At the DFT (PBEsol) level, hexagonal RuCo3 in P-6m2 shows a volume of 11.2 Å3/atom.
At the DFT (PBEsol) level, Pd7Ge in Fm-3m shows a volume of 14.5 Å3/atom.
At the r2SCAN meta-GGA level, cubic BaPtGe in P2_13 (biaxially strained by -2% in the (001) plane) shows a volume of 25.7 Å3/atom. When unstrained BaPtGe (P213) is measured, the volume is 25.59 Å³/atom (diffraction).
At the DFT (PBEsol) level, tetragonal Au2CuSb in P4/mmm shows a volume of 17.8 Å3/atom.
At the r2SCAN meta-GGA level, cubic Pb3WO6 in Fm-3m (at 3 gigapascals) shows a volume of 15.6 Å3/atom.
At the HSE06+D3 level, hexagonal WSe2 in P-6m2 (at 4 gigapascals) shows a volume of 20.4 Å3/atom. Measurements on WSe2 (P63/mmc) at ambient pressure find a volume of 20.15 Å³/atom (diffraction).
At the DFT (PBEsol) level, cubic NbRu2Al in Pm-3m shows a volume of 14.4 Å3/atom. Experiment gives NbRu2Al (Fm-3m) a volume of 14.43 Å³/atom (diffraction).
According to rSCAN, Au2Al3Zn in Pn-3m has a volume of 18.1 Å3/atom.
According to r2SCAN+D3(BJ), tetragonal GeH8 in I-4m2 (at 1 gigapascals) (remark: doubtful: two programs disagree under rev-vdW-DF2) has a volume of 9.6 Å3/atom.
At the PET-OMat-S (machine-learned potential) level, tetragonal Na3GaI4 in I4/mmm (uniaxial [110] strain of +3%) shows a volume of 36.0 Å3/atom.
According to GAM, rhombohedral In3Ga4Sb3As4 in R3m (at 3 gigapascals) has a volume of 28.5 Å3/atom.
At the r2SCAN meta-GGA level, monoclinic HgSnSTe in P2_1/m shows a volume of 27.3 Å3/atom.
At the MACE-MPA-0 (machine-learned potential) level, trigonal Cu6CAs2 in P-31m (at 10 gigapascals) shows a volume of 12.7 Å3/atom.
At the DFT (PBEsol) level, rhombohedral ZrTi2NbN4 in R3m shows a volume of 10.2 Å3/atom.
At the DFT (PBEsol) level, Hf2FeN in P63/mmc shows a volume of 13.9 Å3/atom.
At the r2SCAN meta-GGA level, tetragonal YTaN2O in P4mm shows a volume of 13.6 Å3/atom.
At the HSE06 hybrid DFT level, rhombohedral TlSbTe2 in R3m shows a volume of 34.3 Å3/atom. Measurements on TlSbTe2 (R-3m) find a volume of 32.93 Å³/atom (diffraction).
At the HSEsol level, trigonal ordered Mg0.5Zn0.5S in P3m1 shows a volume of 20.8 Å3/atom.
According to rev-vdW-DF2, NOFCl2 in P21/c has a volume of 19.0 Å3/atom.
At the SevenNet-0 (machine-learned potential) level, monoclinic ordered W0.25Mo0.75N in C2/m shows a volume of 10.2 Å3/atom.
At the r2SCAN meta-GGA level, trigonal SrMgPd2Si2 in P-3m1 shows a volume of 19.4 Å3/atom.
At the SG4 level, cubic LuCu7O12 in Im-3 shows a volume of 9.4 Å3/atom.
At the r2SCAN meta-GGA level, alpha-cristobalite GeO2 in P41212 shows a volume of 14.7 Å3/atom. Experimentally, GeO2 (P42/mnm) has a volume of 9.26 Å³/atom (diffraction).
At the DFT (PBEsol) level, monoclinic OsGaO4 in P2_1/c shows a volume of 10.4 Å3/atom.
According to r2SCAN+D3(BJ)-ATM, triclinic C10H8Br2Cl2N2Pd in P-1 (at 1 gigapascals) has a volume of 12.9 Å3/atom. In experiments on C10H8Br2Cl2N2Pd (P-1) at ambient pressure, the volume is 14.00 Å³/atom (150 K, diffraction).
At the DFT (PBEsol) level, cubic MgNbNi2 in Fm-3m shows a volume of 13.7 Å3/atom.
At the PET-OMat-S+D3(BJ) (machine-learned potential) level, monoclinic C28H20N2O4 in C2/c (at 1.5 gigapascals) shows a volume of 8.7 Å3/atom. Experiment gives C28H20N2O4 (C2/c) at ambient pressure a volume of 9.51 Å³/atom (123 K, diffraction).
According to r2SCAN meta-GGA, trigonal In2AlN2As in P3m1 (biaxially strained by -2% in the (0001) plane) has a volume of 17.1 Å3/atom.
According to r2SCAN+rVV10, SnGeSSe in P21/m (+2% biaxial strain in the (001) plane) has a volume of 25.0 Å3/atom.
According to OFR2, WC-type MoN has a volume of 10.0 Å3/atom. As measured, MoN (P63mc) has a volume of 10.01 Å³/atom (diffraction).
According to r2SCAN meta-GGA, monoclinic Sr3Ga2As4 in C2/c (biaxially strained by -1.6% in the (100) plane) has a volume of 26.5 Å3/atom.
At the rVV10 level, triclinic C20H14N2 in P-1 (at 3 gigapascals) shows a volume of 7.9 Å3/atom. In the lab, C20H14N2 (P-1) at ambient pressure shows a volume of 9.23 Å³/atom (293 K, diffraction).